[r²SCAN] BIn4P4Sb in R3m, at 3 GPa (remark: without LO-TO splitting): maximum zone-center phonon frequency (no LO-TO splitting) = 558 cm⁻¹
[GGA-PBEsol] BaGa2Sn3 in P6/mmm (remark: without LO-TO splitting): maximum zone-center phonon frequency (no LO-TO splitting) = 151 cm⁻¹
[MACE-MPA-0 (machine-learned potential)] Ta2CrMn2Fe in C2/m: volume = 13.3 A^3/atom
[DFT-LDA] Al2As2BiIn in Pm: G_Hill = 29.26 GPa, Hill Young's modulus EH = 75.03 GPa, ν (Hill average) = 0.282, polycrystalline P-wave velocity = 4.181 km/s, transverse wave speed cT in a polycrystalline solid = 2.304 km/s, Debye characteristic temperature from elastic data = 256.4 K
[PET-OMAD-S (machine-learned potential)] AlB3Ga3N7 in R3m, at 12 GPa: volume = 8.5 A^3/atom
[GGA-PBEsol] Ta3N2S in P63/mmc: volume = 12.0 A^3/atom
[GGA-PBEsol] ordered Mg0.4Zn0.6S0.8Se0.2 in R3m: E_f = -1.02 eV/atom
[PET-OMat-S (machine-learned potential)] ordered Cs0.5K0.5InO in Cm, +3.6% shear strain between [001] and [010]: lowest zone-center optical phonon frequency (negative if imaginary) = 49.08 cm⁻¹
[PET-OMAD-S (machine-learned potential)] ordered MgS0.5Te0.5 in P3m1: volume = 27.5 A^3/atom
[GW (G0W0 from r²SCAN)] FIrS in P3m1: computed lowest direct bandgap = 3.076 eV
[GGA-PBEsol] AlO2Sb in C2/m: lattice parameter a = 5.218 Å, unit-cell edge length b = 3.012 Å, c-axis lattice parameter = 6.743 Å, density ρ = 5.862 g/cm^3, mean nearest-neighbour (NN) spacing = 2.062 Å, average distance d_avg from Sb to the 2 nearest atoms = 2.321 Å
[PET-MAD-S 1.6 (machine-learned potential)] AuMg2N in R3m: bulk modulus K = 89 GPa
[rMS-RPBEl] BC2Zr6 in P-31m: mean density of states in a window of roughly ±0.2 eV centred on EF = 0.679 states/eV per atom
[r²SCAN] MgNaSb in P4/nmm: lattice parameter a = 4.640 Å, c-axis lattice parameter = 7.630 Å, density ρ = 3.417 g/cm^3, mean nearest-neighbour (NN) spacing = 2.988 Å, average distance d_avg from Sb to the 9 nearest atoms = 3.163 Å; vs measured: a = 4.653, c = 7.64 Å (diffraction)
[GGA-PBEsol] Cu6InSn in Fm-3m: E_f = 0.03 eV/atom
[r²SCAN+SOC] L10 MnPd in P4/mmm: mean density of states in a window of roughly ±0.4 eV centred on EF = 0.412 states/eV per atom, maximum site-projected spin moment = 4.169 μB, max. abs. orbital moment on a single atom = 0.005 μB; vs measured: MnPd (CuAuI type, P4/mmm): ordered moment 4.4 μB (for Mn, 298 K, neutron diffraction)